Benchmark for GaC3H7S2 (P-1)

Volume: calculated: r²SCAN+rVV10 11.06 Å³/atom | expt.: 11.56 Å³/atom (180 K, diffraction)